Task: estimate the HSE06 hybrid DFT result for LiC$_2$O$_2$ in C2/m, no. 12 (+1% biaxial strain in the (010) plane).
Answer: atomic volume 11 Å3/atom

Task: estimate the r2SCAN meta-GGA result for FePd$_2$Pt in P4/mmm, no. 123.
Answer: atomic volume 14 Å3/atom

Task: estimate the DFT-LDA result for Tl$_2$Ga$_2$STe$_3$ in P3m1, no. 156.
Answer: atomic volume 30 Å3/atom

Task: estimate the SCAN+rVV10 result for SnF3 in Fm-3m.
Answer: atomic volume 20 Å3/atom

Q: What does r2SCAN0+SOC give for Sn4SeTe3 in Pmmm?
A: The atomic volume is 31 Å3/atom.

Q: What does r2SCAN meta-GGA give for Cd$_6$Se$_3$STe$_2$ in C2, no. 5?
A: The atomic volume is 30 Å3/atom.

Task: estimate the HSE06 hybrid DFT result for TiGe3Te8 in P2.
Answer: atomic volume 30 Å3/atom

Task: estimate the r2SCAN meta-GGA result for VWMo$_2$Si$_8$ in Pmmm, no. 47.
Answer: atomic volume 13 Å3/atom

Q: What does r2SCAN meta-GGA give for Cd$_3$Zn$_2$Se$_2$Te$_3$ in Imm2, no. 44?
A: The atomic volume is 30 Å3/atom.

Q: What does r2SCAN meta-GGA give for LiMgHgP in F$\bar{4}$3m, no. 216?
A: The atomic volume is 18 Å3/atom.

Q: What does HSE06 hybrid DFT give for SrPtAs in P6$_3$/mmc, no. 194?
A: The atomic volume is 24 Å3/atom.

Task: estimate the PET-OMat-S (machine-learned potential) result for GeSi$_8$C in R3m, no. 160 (+1% biaxial strain in the (10-10) plane).
Answer: atomic volume 19 Å3/atom

Task: estimate the DFT-LDA result for Ge3SnTe4 in I-42m.
Answer: atomic volume 29 Å3/atom

Task: estimate the HSE06 hybrid DFT result for CoPd$_2$In$_2$ in P3m1, no. 156 (remark: doubtful).
Answer: atomic volume 19 Å3/atom

Q: What does r2SCAN meta-GGA give for Zr$_3$C$_2$Si in P6$_3$/mmc, no. 194?
A: The atomic volume is 15 Å3/atom.

Task: estimate the r2SCAN meta-GGA result for AuCu$_2$Sn in P3m1, no. 156.
Answer: atomic volume 17 Å3/atom

Q: What does HISS give for InGa5BAs7 in R3m?
A: The atomic volume is 22 Å3/atom.

Q: What does r2SCAN meta-GGA give for CdZnS2 in R3m?
A: The atomic volume is 22 Å3/atom.

Q: What does MACE-MPA-0 (machine-learned potential) give for SnPAsO6 in P312?
A: The atomic volume is 12 Å3/atom.

Task: estimate the GGA-PBEsol result for Si$_5$C$_3$Ge$_2$ in Imm2, no. 44.
Answer: atomic volume 13 Å3/atom

Q: What does r2SCAN meta-GGA give for Rh3Ag2Sb in P-3m1 (+1.2% biaxial strain in the (0001) plane)?
A: The atomic volume is 16 Å3/atom.

Q: What does DFT-LDA give for BeGeN2 in I-42d (+2.4% biaxial strain in the (001) plane)?
A: The atomic volume is 9 Å3/atom.

Q: What does DFT-LDA give for Cu$_2$CaGeSe$_4$ in I$\bar{4}$2m, no. 121?
A: The atomic volume is 23 Å3/atom.

Q: What does BEEF-vdW give for AlO in I4/mmm?
A: The atomic volume is 13 Å3/atom.

Q: What does r2SCAN+rVV10 give for RbCaSbCl$_6$ in P312, no. 149?
A: The atomic volume is 33 Å3/atom.

Task: estimate the MACE-MPA-0 (machine-learned potential) result for HfGeO$_4$ (hafnium germanate) in Pmn2$_1$, no. 31.
Answer: atomic volume 11 Å3/atom
In the lab, HfGeO4 (I41/a) shows a volume of 10.34 Å³/atom (diffraction).

Task: estimate the OFR2 result for HfPdTe$_4$ in P$\bar{3}$m1, no. 164.
Answer: atomic volume 28 Å3/atom

Q: What does r2SCAN meta-GGA give for Cu$_2$In in Cmcm, no. 63?
A: The atomic volume is 15 Å3/atom.

Q: What does r2SCAN meta-GGA give for Sr2Sc3InO8 in Cm?
A: The atomic volume is 13 Å3/atom.

Task: estimate the optB88-vdW result for 3R-NbS2 in R3m (-1% biaxial strain in the (0001) plane).
Answer: atomic volume 20 Å3/atom

Task: estimate the HSE06 hybrid DFT result for AgNO3 in R-3c.
Answer: atomic volume 14 Å3/atom
Experiment gives AgNO3 (Pbca) a volume of 12.97 Å³/atom (diffraction).

Q: What does PET-OMat-S (machine-learned potential) give for Ca$_4$CuZn in P4/mmm, no. 123?
A: The atomic volume is 29 Å3/atom.